First-principles data

Within optB88-vdW, tetragonal YPO₄ is found to have a computed minimum direct energy gap of 6.072 eV. In experiments on it, the optical gap is 8.55 eV (powder, 7 K, exciton peak in VUV luminescence excitation spectrum).
Within DFT (r2SCAN), TmHg in Pm-3m (remark: without LO-TO splitting) is found to have a top zone-centre optical mode of 86 cm⁻¹.
Within PW91, rhombohedral ZnSnO₃ in R3c is found to have an effective mass of electrons of 0.18 m_0.
rhombohedral GeVCSn in R3m (under 4 GPa pressure) was studied in DFT (LDA), where its atomic volume equals 16.2 Å^3/atom.
hexagonal AuPdIn in P6₃/mmc was studied in SevenNet-0 (machine-learned potential) (remark: without LO-TO splitting), where its top zone-centre optical mode equals 149 cm⁻¹.
Within DFT (LDA), MnCo3 in Pmmm (remark: doubtful) is found to have a near-Fermi-level density of states (DOS, window half-width ≈ 0.2 eV) of 1.449 states/eV per atom, a mean magnitude of the group velocity on the Fermi surface of 2.782 10⁵ m/s, a spin polarization near the Fermi level of -17.50 % and a maximum site-projected spin moment of 1.059 μ_B. In the lab, Co0.75Mn0.25 (alloy, Fm-3m) shows an ordered moment of 0.6 μB (for Co, average moment).
Within DFT (PBEsol), LiNbF3 in R-3 is found to have a heat of formation of -2.58 eV atom⁻¹.
Within DFT (PBE), hexagonal Mn₂SeTe in P6̄m2 ((112̄0)-plane biaxial strain: +1%, cell clamped out of plane) (remark: doubtful) is found to have a near-Fermi-level density of states (DOS, window half-width ≈ 0.2 eV) of 0.073 states/eV per atom.
Within DFT (PBEsol), a two-dimensional (2D) nanosheet of WTe₂ (remark: without LO-TO splitting) is found to have a top zone-centre optical mode of 247 cm⁻¹.
Within DFT (PBE), rhombohedral LiBiTi₂O₆ in R3 ((0001)-plane biaxial strain: +3%, cell clamped out of plane) (remark: doubtful) is found to have a hole conductivity effective mass (directional harmonic mean) of 2.571 m_0.
Within DFT (r2SCAN), orthorhombic PbGeO₄ in Cmmm (remark: doubtful: it includes the strain energy of another functional's geometry) is found to have a heat of formation of -1.32 eV atom⁻¹.
Within rigid-ion Morse (force field), orthorhombic SnGeO₄ in Pmmm is found to have an atomic volume of 10.7 Å^3/atom.
hexagonal Hf₃Si₃N₈ in P6̄ was studied in DFT (PBEsol) (remark: doubtful), where its hole conductivity effective mass (directional harmonic mean) equals 4.372 m_0.
tetragonal ZrCrN₂ in P4/mmm ((001)-plane biaxial strain: +0.75%) was studied in DFT (PBEsol), where its atomic volume equals 10.6 Å^3/atom.
orthorhombic MgCoO₂ in Pmc2₁ was studied in DFT (PBEsol), where its longest O–X distance (X = first-shell neighbor) equals 1.985 Å.
YAl3O6 in R3 was studied in DFT (PBE), where its atomic volume equals 9.9 Å^3/atom.